Simulation summary

cubic intermetallic ScHfIrRh in F-43m, neutral Ir_Hf defect, 32-atom cell, chemical potentials of the pure elements; MS1 (remark: doubtful: it includes the strain energy of another functional's geometry); formation energy E_f: 2.2 eV
trigonal intermetallic Ti₃TaNb₂Ru₆ in P-3m1; SevenNet-l3i5 (machine-learned potential) (remark: without LO-TO splitting); highest optical phonon frequency at Γ: 159 cm-1
cubic Ti₃Te (titanium telluride) in Pm-3n; vdW-DF3-opt2; electronic DOS in a window of about ±0.4 eV centered on the Fermi energy: 1.393 states/eV per atom
(100)-oriented monoclinic ordered InCl₀.₆I₀.₄ surface in C2/m, d_slab = 6.3 Å; WC; calculated Eg (direct): 1.929 eV
orthorhombic Pb₃SnSeTe₃ in Pmm2, neutral Te_Sn defect, 32-atom cell, chemical potentials of the pure elements; BLYP (remark: doubtful: it includes the strain energy of another functional's geometry); formation energy E_f: 1.6 eV
tetragonal intermetallic MgPd₂Ga in P4/mmm, neutral Mg_Pd defect, 32-atom cell, chemical potentials of the pure elements; GGA-PBEsol; formation energy E_f: 1.3 eV
rhombohedral Rb₃K₂CuAs₂ (rubidium potassium copper arsenide) in R-3m; r²SCAN; formation energy: -0.4 eV atom⁻¹
trigonal SrCu₂Se₂ (strontium copper selenide) in P-3m1, (11-20) slab, d_slab = 8.2 Å; r2SCAN+D3(BJ); calculated Eg (direct): 1.298 eV
RhCo2Al4 in R-3m, neutral Al interstitial, 28-atom cell, from the pure elements; BEEF-vdW (remark: doubtful: it includes the strain energy of another functional's geometry); formation energy E_f: -0.5 eV
V9W4 in R-3m; optPBE-vdW; electronic DOS in a window of about ±0.4 eV centered on the Fermi energy: 0.918 states/eV per atom
Y6NiBr10 in P-1, Te substituting for Br (site 4 of 5), 1 in 20; r2SCAN+rVV10 (remark: doubtful: it includes the strain energy of another functional's geometry); substitutional energy: 1.8 eV
monoclinic La₈AsP₃Se₄ in C2; PET-OMAD-S (machine-learned potential); compression modulus: 68 GPa
VOF2 in Pnn2; r2SCAN+rVV10; largest local magnetic moment (spin contribution): 0.816 μB
intermetallic Mn₅Fe, (010) slab, ca. 11 Å thick, outermost manganese exchanged for vanadium; LDA (remark: doubtful); magnetization M: 0.0 Bohr magnetons per atom
(010)-oriented orthorhombic intermetallic CrIr₅ surface in Cmmm, d_slab = 11.4 Å; r²SCAN; electronic DOS in a window of about ±0.2 eV centered on the Fermi energy: 0.928 states/eV per atom; spin polarization near the Fermi level: 17.95 %; largest local magnetic moment (spin contribution): 2.208 μB
InGa3Al2As6 in Pm, neutral As-on-Ga antisite (site 1 of 3), 48-atom cell; optB88-vdW; calculated maximum gap around the Fermi energy: 0.302 eV; calculated energy of the lowest unoccupied state relative to the highest occupied state: 0.302 eV
ilmenite-type ZnSnO3 in R-3; HSE; calculated bandgap: 3.3 eV [experimental value: band gap 3.7 eV (powder, optical absorption)]
Ti2Ru3Ni2Al3 in P4mm, (110) surface, 8.5 Å film; r²SCAN; WF: 4.7 eV
monoclinic CaSn₂Se₃ (calcium tin selenide) in C2/m, Sb_Ca defect, 1 of 5 replaced; GGA-PBEsol; unit-cell parameter a: 7.290 Å; cell length b: 12.67 Å; c: 4.197 Å; average nearest-neighbor distance at the 6-coordinate dopant site: 2.904 Å; relative change in volume per atom: 0.145 %
CrB-type VB in Cmcm; LDA; formation energy: -0.9 eV atom⁻¹ [experimental value: formation enthalpy -33.1 kcal/mol (298 K)]
monoclinic CdClI in P2₁/m, nanosheet, 2L; rVV10; calculated bandgap: 2.3 eV
rhombohedral Ba₃BiO (barium bismuth oxide) in R-3m, Sb_Bi defect, 1 of 7 replaced; r²SCAN; electronic DOS in a window of about ±0.4 eV centered on the Fermi energy: 0.516 states/eV per atom
Hf2Zr2Al3 in Cmmm, neutral Zr vacancy, 28-atom cell; HSE; electronic DOS in a window of about ±0.4 eV centered on the Fermi energy: 0.505 states/eV per atom
rhombohedral Ba₂NiP (barium nickel phosphide) in R3m, Sr_Ba defect (site 2 of 2), 1 of 14 replaced; vdW-DF-cx (remark: doubtful: it includes the strain energy of another functional's geometry); substitutional energy: -0.1 eV
tetragonal intermetallic Pd₂AuSn in P4/mmm, neutral V_Pd defect, 32-atom host supercell; GGA-PBEsol; electronic DOS in a window of about ±0.4 eV centered on the Fermi energy: 0.487 states/eV per atom
hexagonal intermetallic Nb₂RhAl₃ in P6₃/mmc, neutral V_Nb defect, 36-atom host supercell; r2SCAN+SOC; electronic DOS in a window of about ±0.4 eV centered on the Fermi energy: 0.570 states/eV per atom
MoW3O8F8 in Imm2; r2SCAN+rVV10; formation energy: -2.6 eV atom⁻¹
orthorhombic YLuS₃ (yttrium lutetium sulfide) in Cmcm, (110) slab, d_slab = 14.3 Å; r2SCAN+rVV10; ionization potential: 5.6 eV
In4Ga3N7 in R3m, neutral In-on-Ga antisite (site 1 of 3), 42-atom cell; r2SCAN+rVV10; calculated maximum gap around the Fermi energy: 0.259 eV; calculated energy of the lowest unoccupied state relative to the highest occupied state: 0.259 eV
Pd3Ni7 in P-6m2; GGA-PBEsol; compression modulus: 214 GPa
(100)-oriented tetragonal MgAg₂SiTe₄ surface in I-42m, d_slab = 15.7 Å; GGA-PBEsol; ionization potential: 5.5 eV
Y₅P₄S, (100) slab, parent-cubic {310} orientation, thickness of about 9 Å, with replacement of the outermost yttrium by indium; GGA-PBEsol; electronic DOS in a window of about ±0.2 eV centered on the Fermi energy: 0.225 states/eV per atom